Calculated properties

We ran LDA on Al3 As1 P2 (space group P3m1) (+1.6% biaxial strain in the (0001) plane) and found that its volume is 21 Å3/atom.
When Al3 Au1 Li2 O6 (space group C2/m) is calculated with r²SCAN, the computed minimum direct energy gap is 2.958 eV.
We ran PBE on a sheet of MnCl3 and found that its magnetic moment per atom is 0.2 μB per atom.
We ran r²SCAN+rVV10 on Ba2 F8 Ge1 Sn1 (space group P4mm) and found that its orientationally averaged effective hole mass (harmonic average) is 2.936 mₑ.
We ran MACE-MPA-0 (machine-learned potential) on TiMoN2 (space group P4/mmm) and found that its stiffness matrix element C44 is 38.73 GPa, its Poisson's ratio νH in the Hill approximation is 0.370, its polycrystalline longitudinal elastic wave velocity vl is 7.282 km s⁻¹, its transverse wave speed cT in a polycrystalline solid is 3.307 km s⁻¹ and its Debye temperature from elastic wave velocities is 518.9 K.
We ran PBE on Hf1 O6 Sr2 Ti1 (space group I4/m) (+1.5% biaxial strain in the (001) plane) and found that its a-axis lattice constant is 5.754 Å, its length of lattice vector c is 8.050 Å, its density is 6.200 g/cm³, its avg. NN distance rNN is 2.132 Å, its minimum first-shell coordination distance d_min of Ti is 1.959 Å and its maximum distance from Ti to its first-shell neighbors is 2.009 Å.
When C1 Ge1 Si2 (space group P3m1) (+0.5% biaxial strain in the (0001) plane) is calculated with PBEsol, the lattice strain Δd/d0 of the (0001) planes is -0.275 %.
We ran r²SCAN+rVV10 on beryllium (Be) (space group P63/mmc) and found that its volume is 8 Å3/atom. When it is measured, the volume is 8.11 Å³/atom (diffraction).
We ran PBE on Ba3CaCl8 (space group Pm-3m) and found that its bulk modulus K is 31 GPa.
When O8 V3 Zr1 (space group P-4m2) is calculated with PBE, the formation energy from the elements is -2.6 eV per atom.
When C1 Si1 Zr4 (space group Imma) is calculated with PET-OMAD-S (machine-learned potential), the polycrystalline shear modulus in the Voigt-Reuss-Hill approximation is 32.43 GPa, the Young's modulus E in the Hill approximation is 85.84 GPa, the Poisson's ratio νH in the Hill approximation is 0.324, the polycrystalline longitudinal elastic wave velocity vl is 4.661 km s⁻¹, the transverse wave speed cT in a polycrystalline solid is 2.380 km s⁻¹ and the Debye temperature from elastic wave velocities is 294.6 K.
We ran SevenNet-l3i5 (machine-learned potential) on Y2TaNbO8 (space group C2) and found that its formation energy from the elements is -3.2 eV per atom.